Computed values

| compound | space group | method | V/N [Å³/atom] | measured |
|---|---|---|---|---|
| ZrMnSi | Pnma | r2SCAN | 16.2 | - |
| orthorhombic yttrium tungstate | - | r2SCAN | 21.1 | - |
| stannic sulfide | I-42d, tetragonal | r2SCAN+rVV10 | 27.0 | - |
| NdCuO2 | R-3m | optB86b-vdW | 17.2 | volume = 16.99 Å³/atom (diffraction) |
| strontium monoaluminate | C2, monoclinic | r2SCAN | 13.8 | SrAl2O4 (P21): volume = 13.71 Å³/atom (diffraction) |
| TlMg₇Be₈S₁₆ | P-4, tetragonal | r2SCANh | 18.5 | - |
| Hf₃Ti₃N₅ | C2/m, monoclinic | r2SCAN | 11.6 | - |
| Na3Ga3Sb4 | I-43d | r2SCAN | 24.9 | - |